Simulation summary

- orthorhombic Ti2Zr2HfN5 (Immm, no. 71): WC (remark: doubtful: it includes the strain energy of another functional's geometry) mixing enthalpy with respect to Immm HfZr4N5 and Immm HfTi4N5 38.84 meV atom⁻¹
- cubic GaAgKCsF6 (F-43m, no. 216): WC volume 16 Å³ per atom
- rhombohedral Ag2ReCl6 (R-3, no. 148), freestanding sheet, 2 layers thick: r²SCAN VBM depth below vacuum 6.7 eV
- cubic SnCu4N4 (P-43m, no. 215), S atom occupying a N lattice site (S_N), 1 in every 16 substituted: PET-MAD-S 1.6 (machine-learned potential) ΔE_sub -1.9 eV
- cubic PtTiSi (F-43m, no. 216): revTPSS calculated energy band gap 1.0 eV
- Sn2S3Te (Imm2), (110) surface, 10.9 Å film: revPBE+D3(BJ) VBM depth below vacuum 5.5 eV
- cubic Zn3MgLa4 (Im-3m, no. 229): GGA-PBE ΔEf -0.2 eV/atom
- rhombohedral Al3Ga2As4Sb (R3m, no. 160), (11-20) surface, 6.2 Å thick: GGA-PBE mean nearest-neighbor separation 2.498 angstrom, distance between the top and bottom atomic planes of the slab 4.998 angstrom, minimum distance between any two atoms 2.452 angstrom
- GaAlTe2, freestanding sheet: r²SCAN VBM depth below vacuum 5.2 eV
- rhombohedral ZrHfN2Cl2 (R3m, no. 160), freestanding sheet, layer number N = 1: PBE+D3(BJ) mean nearest-neighbor separation 2.327 angstrom, thickness excluding van der Waals radii 6.234 angstrom, length of lattice vector a 3.582 angstrom
- rhombohedral NiO8Cl2 (R-3, no. 148), freestanding sheet, 2 layers thick: rev-vdW-DF2 VBM depth below vacuum 8.1 eV
- monoclinic NiRuGe2 (P2_1, no. 4): PET-OMat-S (machine-learned potential) volume 14 Å³ per atom
- wurtzite magnesium telluride, neutral Mg vacancy defect (Vac_Mg), simulation box of 36 atoms: GGA-PBE M_tot per cell 2 μB, largest local magnetic moment (spin contribution) 0.201 μB
- tellurium-I, (0001) surface, 17.9 Å thick: MACE-MPA-0 (machine-learned potential) (remark: doubtful) surface energy σ 0.3 J/m2
- dhcp silver: MEAM (force field) volume 17 Å³ per atom; vs experiment: volume = 18.04 Å³/atom (diffraction)
- monoclinic CoCuSr4N4 (C2/m, no. 12), (100) surface, 6.2 Å thick: r²SCAN E_vac − E_CBM 1.7 eV
- orthorhombic cesium strontium chloride (Cmcm, no. 63): GGA-PBE low-frequency dielectric constant 7
- zinc-blende CdS (F-43m): PET-OMat-S+D3(BJ) (machine-learned potential) volume 25 Å³ per atom; vs experiment: volume = 24.81 Å³/atom (diffraction)
- monoclinic Si5C3Ge2 (Cm, no. 8), neutral antisite Ge on the Si sublattice (Ge_Si) (site 1 of 5), relative to the pure elements, supercell of 30 atoms: r²SCAN defect formation energy 0.6 eV
- orthorhombic cobalt ditelluride (Pnnm, no. 58), Cd atom occupying a Co lattice site (Cd_Co), 1 in every 8 substituted: r²SCAN ΔE_sub 0.6 eV
- SrAl2Si2 (P-3m1), In substituting for Si, 1 in 12: PBEsol+D3(BJ) (remark: doubtful: it includes the strain energy of another functional's geometry) ΔE_sub 1.1 eV
- trigonal Al2Cr2MoNbC2 (P3m1, no. 156), neutral Mo vacancy defect (Vac_Mo), relative to the pure elements, supercell of 32 atoms: r²SCAN (remark: doubtful: it includes the strain energy of another functional's geometry) defect formation energy 1.9 eV
- rhombohedral MoAsF (R3m, no. 160), freestanding sheet, 2 layers thick: LDA (remark: doubtful) VBM depth below vacuum 6.0 eV
- AgCuIn4 (I422), (100) surface, 6.8 Å film: PBE+D3(BJ) (remark: doubtful) near-Fermi-level density of states (DOS, window half-width ≈ 0.2 eV) 0.402 states/eV per atom
- SrCaH4 (P4/mmm), O substituting for H, 12.5% O: GGA-PBEsol length of lattice vector a 3.966 angstrom, lattice parameter c 5.573 angstrom, average distance from the impurity site to the 10 nearest atoms 2.624 angstrom, change in cell volume per atom 0.578 %
- In2GaAlO6 (P-6m2), Zn substituting for Ga, 1 in 4: MACE-MPA-0+D3(BJ) (machine-learned potential) ΔE_sub 2.0 eV
- monoclinic SnZn2GeN4 (Pc, no. 7): r²SCAN direction-averaged hole mass mh (harmonic mean) 0.379 m_e
- CdI2-type iron(II) bromide, freestanding sheet, 2 layers thick: rev-vdW-DF2 mean nearest-neighbor separation 2.602 angstrom, thickness excluding van der Waals radii 9.245 angstrom, mean spacing of neighbouring layers 6.226 angstrom
- V2CoNiSi2 (P-4m2), Ta substituting for V, 1 in 8: r²SCAN (remark: doubtful) near-Fermi-level density of states (DOS, window half-width ≈ 0.4 eV) 0.487 states/eV per atom, spin polarisation of the electronic states near the Fermi level 76.72 %
- Ge3Si3N8 (R3): MACE-MPA-0+D3(BJ) (machine-learned potential) ΔEf -0.6 eV/atom
- trigonal platinum disulfide (P-3m1, no. 164), freestanding sheet, 4 layers thick: GGA-PBEsol E_vac − E_CBM 4.7 eV
- monoclinic Al5InN6 (C2/m, no. 12): GGA-PBE calculated energy band gap 3.2 eV